compound & symmetry & case & method & B$_{0}$ [GPa] & measured \\
\hline
cubic magnesium stannide & - & - & PBE+D3 & 43 & bulk modulus 41.3 GPa (single crystal, from measured single-crystal elastic constants) \\
CaZn2S2Se & Imm2 & - & PBEsol & 53 & - \\
monoclinic TiGeSe$_{4}$ & P2/m & - & rVV10 & 38 & - \\
cubic LiPdZn$_{2}$ & Fm$\bar{3}$m & under an applied pressure of 5 GPa & r2SCAN & 124 & - \\
orthorhombic NbAlB$_{4}$ & Pmmm & - & PET-OMat-S (machine-learned potential) & 235 & - \\
cubic Y$_{3}$ScP$_{4}$ & Pm$\bar{3}$m & - & PET-MAD-S 1.6 (machine-learned potential) & 83 & - \\
cubic barium aluminum tantalate & Fm$\bar{3}$m & - & MACE-MPA-0+D3(BJ) (machine-learned potential) & 170 & - \\
cubic lanthanum bismuthide & Fm$\bar{3}$m & - & PBE+D4 & 53 & bulk modulus 52 GPa (rock salt (B1), powder, high-pressure synchrotron XRD) \\
rhombohedral Al$_{2}$NP & R3m & - & PBEsol & 111 & - \\
ThNi2 & Fd-3m & - & r2SCAN & 138 & - \\
AgInTe2 & R3m & - & PET-MAD-S 1.6 (machine-learned potential) & 37 & AgInTe2 (I-42d): bulk modulus 34.01 GPa (powder) \\
hexagonal TaNbP$_{2}$ & P$\bar{6}$m2 & - & PET-OMat-S (machine-learned potential) & 190 & - \\